{"compound": "HgZn2Te3", "space_group": "Imm2", "system": "temperature: 600, bands: hse06, carriers: holes, doping: 19", "method": "perturbation theory (r2SCAN)", "high-frequency dielectric constant ε_∞ used in the AMSET calculation": 9.4}
{"compound": "trigonal Ag₂GaAlO₄", "space_group": "P3̄m1", "system": "bands: hse06, direction: fastest, kelvin: 300, field: 300, length: 50, alpha: 0.34", "method": "ensemble Monte Carlo (on r2SCAN's valleys corrected by HSE06, with an input set by hand)", "remark": "with an input chosen by hand, still rising where the simulation ends", "peak electron drift velocity [10⁷ cm/s]": 2.55}
{"compound": "cubic NaAg₃HfTe₄", "space_group": "P4̄3m", "method": "r²SCAN", "volume [Å³/atom]": 32.7}
{"compound": "orthorhombic NaTlS₃(100) surface", "space_group": "Cmc2₁", "method": "r2SCAN+rVV10", "ionisation energy [eV]": 5.20}
{"compound": "tetragonal BeCdSn₂P₄", "space_group": "I4̄", "method": "HSE", "hole Fermi surface complexity factor (HSE06)": 1.2, "m_h* in the lightest direction (HSE06) [m_e]": 0.39, "HSE06 hole effective mass along the heaviest direction [m_e]": 0.48, "minimum vertical separation between the two highest valence bands near the VBM (HSE06) [eV]": 0.06, "assured hole Fermi surface complexity factor (HSE06)": 1.2, "assured DOS mass m_d* for holes from HSE06 [m_e]": 0.47}
{"compound": "Ga6MoO12", "space_group": "R-3", "method": "Boltzmann equation in r2SCAN", "off-diagonal share of the lattice thermal conductivity at 300 K from r2SCAN Boltzmann transport [%]": 37.55, "ratio of maximum to minimum directional lattice thermal conductivity at 300 K from the Boltzmann transport equation with the r2SCAN functional": 1.01, "κ_lat along the lowest-conductivity axis (T = 300 K, BTE, r²SCAN) [W/(m·K)]": 2.96, "average relative linewidth ⟨Γ/ω⟩ at 300 K from the r2SCAN phonon Boltzmann equation [%]": 6.25, "avg. lattice thermal conductivity (LTC) at 300 K with the r2SCAN meta-GGA [W/(m·K)]": 2.97}
{"compound": "rhombohedral Cu₅Ge", "space_group": "R32", "method": "GGA-PBEsol", "ρ_calc [g cm⁻³]": 9.10, "energy above the convex hull of competing phases [meV/atom]": -4, "electronic density of states at the Fermi level N(E_F) [per eV per atom]": 0.30}
{"compound": "rhombohedral Na₅Ge₂", "space_group": "R3̄m", "method": "r2SCAN+rVV10", "ρ_calc [g cm⁻³]": 2.69, "energy above the convex hull of competing phases [meV/atom]": 22, "E_coh [eV per atom]": 2.07, "electronic density of states at the Fermi level N(E_F) [per eV per atom]": 0.26}
{"compound": "In3AlBi4", "space_group": "P-43m", "method": "r2SCAN+rVV10", "bulk modulus [GPa]": 40}
{"compound": "rhombohedral La₃MoO₆", "space_group": "R3̄", "method": "derived from displacements and Berry phases for the dielectric response (r2SCAN+U)", "mean infrared-active phonon frequency [cm-1]": 244}
{"compound": "orthorhombic Sm₃GaO₆", "space_group": "Cmc2₁", "method": "HSE", "remark": "4f levels left out", "theoretical lowest direct bandgap [eV]": 5.47, "theoretical band gap in the presence of spin-orbit coupling [eV]": 5.31}
{"compound": "SrCa2Rh", "space_group": "Cmcm", "method": "G₀W₀@r2SCAN", "G0W0 quasiparticle lifetime of electrons 2 eV above the Fermi level [fs]": 4.2, "G0W0 electron inelastic mean free path at 2 eV [nm]": 1.2, "G0W0 electron inelastic mean free path at 5 eV [nm]": 0.2, "inelastic lifetime τ of 2 eV holes in the G0W0 approximation [fs]": 4.6, "hole λ_inel (2 eV, G₀W₀) [nm]": 0.6}
{"compound": "monoclinic Ni₅Ir", "space_group": "C2/m", "method": "r²SCAN", "ρ_calc [g cm⁻³]": 11.90, "energy above the convex hull of competing phases [meV/atom]": 15, "E_coh [eV per atom]": 5.06, "electronic density of states at the Fermi level N(E_F) [per eV per atom]": 1.11}
{"compound": "tetragonal Cu₆TaNbSe₈", "space_group": "P4̄m2", "method": "r²SCAN", "ρ_calc [g cm⁻³]": 5.88, "energy above the convex hull of competing phases [meV/atom]": 0, "E_coh [eV per atom]": 4.23}
{"compound": "hexagonal BaSn₅", "space_group": "P6/mmm", "method": "linear response in PBEsol", "electron-phonon coupling constant λ": 0.83, "measured": "electron–phonon coupling constant = 0.65 (single crystal, by McMillan's formula, McMillan equation with mu* = 0.10)"}
{"compound": "orthorhombic BaY₂ZnO₅", "space_group": "Pnma", "method": "r²SCAN", "modulus of rigidity (G) [GPa]": 68, "Young's modulus [GPa]": 175}
{"compound": "cubic CoOs₃", "space_group": "Pm3̄m", "method": "r²SCAN", "volume [Å³/atom]": 13.1}
{"compound": "cubic Sc₂OsRh", "space_group": "Fm3̄m", "method": "r²SCAN", "rms group velocity of electrons at the Fermi energy [10⁵ m/s]": 7.93, "plasma frequency for light polarized along a [eV]": 6.87, "ω_p (E ∥ b) [eV]": 6.87, "plasma energy along the c direction [eV]": 6.87}
{"compound": "orthorhombic Ca₅Al₂Sb₆", "space_group": "Pbam", "method": "r2SCAN+rVV10 with independent particles and HSE06's gap", "polarization-dependent absorption edge shift [eV]": 0.42, "high-frequency dielectric constant ε_∞ in the independent-particle approximation": 11.64, "theoretical maximum solar cell efficiency for a film 500 nm thick [%]": 16.1, "abs. coeff. (589 nm) [per μm]": 11.73}
{"compound": "monoclinic CaHoV₂O₆", "space_group": "P2₁", "method": "r2SCAN+U", "modulus of rigidity (G) [GPa]": 99, "Young's modulus [GPa]": 255}
{"compound": "CdI2-type SiS2", "space_group": "P-3m1", "method": "r2SCAN+rVV10", "modulus of rigidity (G) [GPa]": 33, "Young's modulus [GPa]": 79}
{"compound": "CaBe2Ge2-type SrPd₂Sb₂(201) surface", "method": "r²SCAN", "WF [eV]": 3.76}
{"compound": "tetragonal ordered Mg₂In₂.₅Al₀.₅", "space_group": "P4/m", "method": "r2SCAN, from the Fermi surface", "mean intraband plasma frequency [eV]": 7.80}
{"compound": "rhombohedral MgAg₃In₃", "space_group": "R3m", "method": "Meep, on r2SCAN", "ER of the wire-grid polarizer (WGP) at 365 nm [dB]": 24.0, "365 nm transmittance as a wire-grid polarizer [%]": 75}